Simulation summary

Within PBE+D3, double perovskite AgBr6Cs2In is found to have a volume per atom of 34.7 Å3/atom.
LiMg3 (Fm-3m, cubic) was studied in PBE, where its volume per atom equals 21.6 Å3/atom.
Within r2SCAN, MoGe2 (Pnma) (+2% uniaxial strain along [001]) is found to have a volume per atom of 15.9 Å3/atom. When unstrained MoGe2 (Pnma) is measured, the volume is 15.65 Å³/atom (diffraction).
As6BGa5 (P3m1, trigonal) (-3% biaxial strain parallel to (10-10)) was studied in PBEsol, where its volume per atom equals 20.7 Å3/atom.
Within PBEsol, ZrMo3Si8 (C222) is found to have a volume per atom of 14.0 Å3/atom.
Within PET-OMAD-S (machine-learned potential), Li2SbNbO6 (R3) is found to have a volume per atom of 10.5 Å3/atom.
Hf2ZrS6 (R-3) (+2.25% biaxial strain in the (0001) plane) was studied in PBE+D3(BJ), where its volume per atom equals 22.4 Å3/atom.
Within rev-vdW-DF2, CsCl-type PbSe is found to have a volume per atom of 26.4 Å3/atom. When PbSe (Fm-3m) is measured, the volume is 28.67 Å³/atom (298 K, diffraction).
N8TeWZn6 (Pm, monoclinic) (-2.4% axial strain in the [001] direction) was studied in SevenNet-l3i5 (machine-learned potential), where its volume per atom equals 12.7 Å3/atom.
Within rigid-ion Morse (force field), MgO3Zr (Amm2, orthorhombic) (remark: doubtful: it relaxed to a cell whose proportions differ from the given one's by over 8%) is found to have a volume per atom of 14.1 Å3/atom.
AgCrF3 (I4/mcm, tetragonal) was studied in PBEsol, where its volume per atom equals 12.8 Å3/atom.
chalcopyrite AgAlSe2 was studied in MACE-MPA-0 (machine-learned potential), where its volume per atom equals 25.4 Å3/atom. In experiments on it, the volume is 23.83 Å³/atom (diffraction).
Within PW91, IrO4Rh (Cmmm, orthorhombic) (+2% biaxial strain parallel to (100)) is found to have a volume per atom of 11.1 Å3/atom.
Within PBEsol, Ba3Pb2 (P43212, tetragonal) is found to have a volume per atom of 39.7 Å3/atom.
Ni2Se2Tl (I4/mmm, tetragonal) was studied in PBEsol, where its volume per atom equals 19.1 Å3/atom. Experiment gives it a volume of 20.28 Å³/atom (diffraction).
Within SevenNet-0 (machine-learned potential), HfWN2 (P-6m2) (-2.4% biaxial strain in the (0001) plane) is found to have a volume per atom of 10.0 Å3/atom.